| formula | space group | system | method | remark | ω_max(Γ) [cm^-1] | experimental value |
|---|---|---|---|---|---|---|
| γ-Si3N4 | Fd-3m, #227 | - | PBE | without LO-TO splitting | 936 | Si3N4 (P63/m): highest zone-centre phonon 1047 cm⁻¹ (Raman) |
| InGaAs2 | P3m1, #156 | (0001) biaxial strain, ε = +1.6% | PBEsol | without LO-TO splitting | 243 | - |
| SbNbO4 | P21/c, #14 | - | PBEsol | without LO-TO splitting | 860 | - |
| trigonal SbI3 | - | - | PBE+D3(BJ) | without LO-TO splitting | 165 | highest zone-centre phonon 177 cm⁻¹ (powder, Au mode, dispersed in Nujol, infrared absorption) |
| SiGe | P3m1, #156 | (0001) biaxial strain, ε = +3% | MACE-MPA-0 (machine-learned potential) | without LO-TO splitting | 394 | Si0.5Ge0.5 (diamond-type random alloy, Fd-3m): highest zone-centre phonon 490 cm⁻¹ (film, 300 K, Raman scattering) |
| InGa3Te2Se2 | P3m1, #156 | - | SevenNet-0+D3(BJ) (machine-learned potential) | without LO-TO splitting | 259 | - |
| TaHfC2 | P63mc, #186 | - | PET-MAD-S 1.6 (machine-learned potential) | doubtful: it relaxed to a cell whose proportions differ from the given one's by over 8%; without LO-TO splitting | 750 | - |
| ZrBrCl | P4/nmm, #129 | - | SevenNet-l3i5 (machine-learned potential) | without LO-TO splitting | 257 | - |
| Co2NI | P-4m2, #115 | - | PET-MAD-S 1.6 (machine-learned potential) | without LO-TO splitting | 558 | - |
| SnGe4Si | P3m1, #156 | - | PBE | without LO-TO splitting | 365 | - |
| MgZnO2 | R3m, #160 | (10-10) biaxial strain, ε = -2.25% | PET-OMAD-S (machine-learned potential) | without LO-TO splitting | 557 | - |
| GaAlAsSb | P3m1, #156 | ε_biax = +1.6% in the (0001) plane, all other strains zero | LDA | without LO-TO splitting | 315 | - |
| In6P5As | P3m1 | - | GFN1-xTB (tight binding) | without LO-TO splitting | 352 | - |
| AgPO3 | Fd-3m, #227 | - | r²SCAN | without LO-TO splitting | 840 | - |
| LiAg2 | P6/mmm, #191 | - | r²SCAN | without LO-TO splitting | 226 | - |
| KLuS2 | R-3m, #166 | P = 1 GPa | PBEsol | without LO-TO splitting | 288 | KLuS2 (R-3m) at ambient pressure: highest zone-centre phonon 287 cm⁻¹ (single crystal, 300 K, Raman) |
| Cd4Hg2S3Se3 | P3m1 | - | Stillinger-Weber (force field) | without LO-TO splitting | 368 | - |
| PbFI | - | 2D sheet, biaxial strain ε_∥ = +1.5% | vdW-DF-cx | without LO-TO splitting | 333 | - |
| Si3Sn | P-4m2, #115 | (001) biaxial strain, ε = -0.8% | PBE | without LO-TO splitting | 450 | - |
| gamma-TiAl | P4/mmm, #123 | - | PBE | without LO-TO splitting | 301 | - |
| Pb2TiFeO6 | P4/mmm, #123 | - | PET-OMat-S (machine-learned potential) | without LO-TO splitting | 540 | - |
| PbSiO3 | Pm-3m, #221 | at the lattice parameters of PbGeO3 | PBE | without LO-TO splitting | 416 | - |
| CdTe | - | - | LDA | without LO-TO splitting | 154 | highest zone-centre phonon 141 cm⁻¹ (Raman scattering) |
| BaPbZr2O6 | Fm-3m | - | MACE-MPA-0+D3(BJ) (machine-learned potential) | without LO-TO splitting | 796 | - |